Simulation summary

Task: estimate the DFT-r2SCAN result for Re2MgN4 (space group P63/mmc, hexagonal).
Answer: E_form -0.45 eV per atom

Q: What does DFT-HSE06 give for Ac2Hf2O7 (space group Fd-3m)?
A: The calculated min. direct gap is 5.95 eV.

Task: estimate the DFT-r2SCAN result for InAgGeS4 (space group Pna21, orthorhombic).
Answer: E_form -0.49 eV per atom

Task: estimate the DFT-HSE06 result for ZrSn2 (space group P6222).
Answer: calculated bandgap 0.00 eV

Task: estimate the DFT-r2SCAN result for Al24Mo9H (space group Cm, monoclinic) (no spin).
Answer: calculated density 5.08 g/cm³, cohesive energy of the solid 4.45 eV per atom and DOS at EF 0.105 per eV per atom

Q: What does DFT-r2SCAN give for Sc5Zr11HgB30Bi (space group P3m1, trigonal)?
A: The flatness of the equilibrium crystal shape is 13.85, the percentage of total facet area from the dominant form in the equilibrium morphology is 88 % and the mean specific surface energy of the Wulff polyhedron is 0.55 J/m2.

Task: estimate the DFT-HSE06 result for SiS2 (space group Pn-3m).
Answer: calculated bandgap 4.05 eV

Q: What does r2SCAN+rVV10 give for TlY(C2O4)2·4H2O (space group I41/a, tetragonal)?
A: The E_form is -1.43 eV per atom.

Task: estimate the r2SCAN (on a learned potential's structures, which DFT didn't relax again where its forces were small, with any size correction from that potential's own relaxations) result for bismuth trifluoride (space group Pnma, orthorhombic) (ion: F, by: vacancy, directions: 3) (remark: here with no correction for the supercell's size).
Answer: 3D F vacancy migration barrier 0.33 eV

Q: What does DFT-r2SCAN give for Sc3CO2 (space group C2/m)?
A: The cell volume per atom is 11.6 Å³/atom.

Task: estimate the DFT-r2SCAN result for Ba6Si2O (space group P21/c, monoclinic).
Answer: cell volume per atom 37.7 Å³/atom

Q: What does r2SCAN+rVV10 give for mercury indium sulfide (space group R3m, rhombohedral)?
A: The total magnetic moment per atom is 0.00 μB/atom.

Task: estimate the DFT-r2SCAN result for KLaBiScO6 (space group Pc).
Answer: calculated bandgap 2.38 eV

Task: estimate the DFT-r2SCAN result for GaCu2Sr (space group R-3m, rhombohedral).
Answer: cell volume per atom 20.7 Å³/atom
Experiment gives GaCu2Sr (R-3m) a volume of 20.96 Å³/atom (diffraction).

Task: estimate the DFT-r2SCAN result for ThP2O7 (space group P21).
Answer: E_form -2.97 eV per atom

Task: estimate the DFT-r2SCAN result for L12 Rh3Th.
Answer: total magnetic moment per atom 0.00 μB/atom

Task: estimate the DFT-r2SCAN result for GdCsF4 (space group Pmma, orthorhombic).
Answer: shear modulus of elasticity 17 GPa and Young's modulus 45 GPa

Q: What does DFT-r2SCAN give for Rh2FeMn (space group Fm-3m, cubic)?
A: The calculated density is 9.55 g/cm³, the energy relative to competing phases is -6 meV per atom, the cohesive energy of the solid is 5.06 eV per atom and the DOS at EF is 0.29 per eV per atom.

Task: estimate the r2SCAN+rVV10 result for Ga3Sc8Ca3S16 (space group R-3m, rhombohedral).
Answer: calculated density 3.12 g/cm³, energy relative to competing phases 92 meV per atom, cohesive energy of the solid 5.23 eV per atom and DOS at EF 0.20 per eV per atom

Q: What does DFT-HSE06 give for ordered In0.75Ga0.25N (space group I-42m, tetragonal)?
A: The calculated min. direct gap is 0.96 eV and the calculated band gap including spin-orbit coupling is 0.96 eV.

Q: What does G₀W₀@r2SCAN give for Mo3Zn2O8 (space group P63mc, hexagonal)?
A: The calculated Eg,dir − Eg (G0W0, no excitonic effects) is 0.00 eV.

Q: What does DFT-HSE06 give for CuY16Ba32O48F15 (space group Cm, monoclinic)?
A: The calculated bandgap is 3.58 eV.

Q: What does DFT-r2SCAN give for AlCdAsS (space group Pmn21, orthorhombic)?
A: The shear modulus of elasticity is 29 GPa and the Young's modulus is 75 GPa.

Q: What does DFT-r2SCAN give for ordered Mg0.5Cd0.5S (space group R32, rhombohedral)?
A: The total magnetic moment per atom is 0.00 μB/atom.

Task: estimate the r2SCAN+U result for Mo12CrFe7O48 (space group R3, rhombohedral).
Answer: cell volume per atom 17.0 Å³/atom

Q: What does RPBE give for a SnPt3Pd3Si2(11-21) slab (space group P-6, hexagonal)?
A: The *CO adsorption energy ΔE from RPBE is -1.30 eV.

Q: What does DFT-r2SCAN give for Sr4La2Bi2Mg3NiTa4O24 (space group P-1) (remark: without LO-TO splitting)?
A: The highest-frequency Γ mode without LO–TO splitting is 802 cm⁻¹.

Q: What does DFT-r2SCAN give for IrPd2Al2Pb (space group I4/mmm) (remark: with spin-orbit coupling)?
A: The energy relative to competing phases is 45 meV per atom.

Task: estimate the rev-vdW-DF2 result for YCCl (space group C2/m, monoclinic).
Answer: calculated density 3.83 g/cm³, energy relative to competing phases 17 meV per atom and DOS at EF 0.27 per eV per atom

Task: estimate the r2SCAN+U result for LiCa6CoSe8O24 (space group I-4, tetragonal).
Answer: calculated min. direct gap 0.36 eV and calculated band gap including spin-orbit coupling 0.36 eV

Q: What does r2SCAN+rVV10 give for Al(NH3)(NH2)F2 (space group Pc)?
A: The bulk modulus B is 62 GPa.

Q: What does r2SCAN+rVV10 give for Bi2LaO3N (space group P21/m, monoclinic)?
A: The calculated density is 8.01 g/cm³, the energy relative to competing phases is 211 meV per atom and the cohesive energy of the solid is 4.88 eV per atom.